Computed values

According to MACE-MPA-0+D3(BJ) (machine-learned potential), monoclinic AlIn2TeSe2 (Cm) has an energy of formation of -0.44 eV per atom. At the GGA-PBEsol level, Au5Cu4Ge (P4/mmm) shows a density of states within about 0.2 eV of the Fermi level of 0.293 states/eV per atom, an elastic constant C11 of 155.5 GPa, an elastic constant C12 of 144.1 GPa, an elastic constant C13 of 151.9 GPa, an elastic constant C33 of 150.7 GPa and an elastic constant C44 of 44.34 GPa. According to r2SCAN-L, monoclinic ordered GeTe0.5S1.5 (C2) has an energy of formation of -0.29 eV per atom. At the GGA-PBEsol level, the (100) face of tetragonal ordered Cd0.6Zn0.4Te (I-4m2) (thickness t = 4.5 Å) shows a calculated band gap of 2.01 eV. As measured, Cd0.6Zn0.4Te (alloy, F-43m) has a band gap of 1.84 eV (film, 4.5 K, exciton photoluminescence plus binding energy).